First-principles data

With N12, we obtain for orthorhombic Cd6SSe2Te3 (space group Pmm2) (remark: without LO-TO splitting) a top zone-centre optical mode of 258 cm^-1.
With SevenNet-0 (machine-learned potential), we obtain for tetrataenite (FeNi) (at 8 GPa) (remark: without LO-TO splitting) a top zone-centre optical mode of 290 cm^-1.
Calculations on orthorhombic AuS2Cl (space group C2221) with rev-vdW-DF2 (remark: without LO-TO splitting) yield a top zone-centre optical mode of 612 cm^-1.
With DFT (LDA), we obtain for Lu3PtAu2 (space group P4/mmm) (remark: without LO-TO splitting) a top zone-centre optical mode of 133 cm^-1.
With DFT-PBEsol, we obtain for rutile GeO2 (space group P42/mnm) (+1% uniaxial strain along [100], other dimensions held) (remark: without LO-TO splitting) a top zone-centre optical mode of 805 cm^-1. In the lab, unstrained GeO2 (rutile-type, P42/mnm) shows a highest zone-centre phonon of 873 cm⁻¹ (300 K, micro-Raman spectroscopy).
With r2SCAN+D3(BJ), we obtain for monoclinic C3H6N8O (space group P21/c) (remark: without LO-TO splitting) a top zone-centre optical mode of 3419 cm^-1.
Calculations on hexagonal Li2PbSnO4 (space group P-6m2) with MACE-MPA-0 (machine-learned potential) (remark: without LO-TO splitting) yield a top zone-centre optical mode of 574 cm^-1.
Calculations on rhombohedral ordered Cs0.25Rb0.75GdO2 (space group R-3m) with DFT-PBEsol (remark: without LO-TO splitting) yield a top zone-centre optical mode of 485 cm^-1.
Calculations on Sc6ZrSnO2 (space group Cm) with DFT-PBEsol (remark: without LO-TO splitting) yield a top zone-centre optical mode of 487 cm^-1.
With MACE-MPA-0 (machine-learned potential), we obtain for monoclinic Ni3AgSn3 (space group Cm) (remark: without LO-TO splitting) a top zone-centre optical mode of 221 cm^-1.
With DFT-PBEsol, we obtain for cubic ordered Cs0.25Li0.75TaSe3 (space group Im-3) (remark: without LO-TO splitting) a top zone-centre optical mode of 365 cm^-1.
Calculations on tetragonal ordered IrRhZnAl0.75Ga0.25 (space group P-42m) with PET-OMAD-S (machine-learned potential) (remark: without LO-TO splitting) yield a top zone-centre optical mode of 361 cm^-1.
With DFT-PBEsol, we obtain for triclinic C6H28N6S6Sn2 (space group P-1) (remark: without LO-TO splitting) a top zone-centre optical mode of 3305 cm^-1.
Calculations on cubic trisodium antimonate (space group P-43n) with MACE-MPA-0 (machine-learned potential) (remark: without LO-TO splitting) yield a top zone-centre optical mode of 716 cm^-1.
Calculations on rhombohedral BaB2GeO6 (space group R-3) with SevenNet-l3i5 (machine-learned potential) (remark: without LO-TO splitting) yield a top zone-centre optical mode of 1193 cm^-1.
Calculations on TaMoO5 (space group Pmma) with PET-MAD-S 1.6 (machine-learned potential) (remark: without LO-TO splitting) yield a top zone-centre optical mode of 819 cm^-1.
Calculations on orthorhombic ordered Cd0.2Hg0.8Se0.2Te0.8 (space group Imm2) with PET-OMAD-S (machine-learned potential) (remark: without LO-TO splitting) yield a top zone-centre optical mode of 153 cm^-1.
Calculations on trigonal Pt2Al3 (space group P-3m1) with MEAM (force field) (remark: without LO-TO splitting) yield a top zone-centre optical mode of 457 cm^-1.
Calculations on Ca2MgSbBi (space group Cmc21) with GAM (remark: without LO-TO splitting) yield a top zone-centre optical mode of 242 cm^-1.
Calculations on monoclinic PtTeSe4 (space group C2/m) with rVV10 (remark: without LO-TO splitting) yield a top zone-centre optical mode of 201 cm^-1.
With DFT-PBEsol, we obtain for trigonal magnesium metaphosphate (space group P-31m) (remark: without LO-TO splitting) a top zone-centre optical mode of 893 cm^-1.
With PET-OMat-S (machine-learned potential), we obtain for rhombohedral LiCr2IO6 (space group R3) (remark: without LO-TO splitting) a top zone-centre optical mode of 637 cm^-1.
With DFT-PBEsol, we obtain for tetragonal Ga2AlAs3 (space group I-4m2) (+1.2% biaxial strain in the (001) plane) (remark: without LO-TO splitting) a top zone-centre optical mode of 366 cm^-1.
Calculations on Ta3Ni2 (space group I4/mmm) with MACE-MPA-0 (machine-learned potential) (remark: without LO-TO splitting) yield a top zone-centre optical mode of 161 cm^-1.
Calculations on AuCu3-type uranium trialuminide (+0.75% uniaxial strain along [001]) with DFT-HSE06 (remark: not the ground state; doubtful; without LO-TO splitting) yield a top zone-centre optical mode of 265 cm^-1.
Calculations on IrCo6Pt (space group P-6m2) with DFT (LDA) (remark: without LO-TO splitting) yield a top zone-centre optical mode of 295 cm^-1.
Calculations on tetragonal Ba2Cu3Se2Te2 (space group I4/mmm) with PET-OMAD-S (machine-learned potential) (remark: without LO-TO splitting) yield a top zone-centre optical mode of 283 cm^-1.
With MACE-MPA-0 (machine-learned potential), we obtain for MoCo2CuAl4 (space group R-3m) (remark: without LO-TO splitting) a top zone-centre optical mode of 323 cm^-1.
With PET-OMat-S (machine-learned potential), we obtain for tetragonal WCo4Ga3 (space group P4/mmm) (remark: without LO-TO splitting) a top zone-centre optical mode of 254 cm^-1.
Calculations on cubic Nb6NiCu (space group Pm-3) with SevenNet-l3i5 (machine-learned potential) (remark: without LO-TO splitting) yield a top zone-centre optical mode of 237 cm^-1.
With DFT-PBEsol, we obtain for cubic ordered Hf0.25Zr0.75CoFeIn (space group P-43m) (remark: without LO-TO splitting) a top zone-centre optical mode of 245 cm^-1.
With DFT (LDA), we obtain for cubic TiV2Mn (space group Fm-3m) (remark: without LO-TO splitting) a top zone-centre optical mode of 291 cm^-1.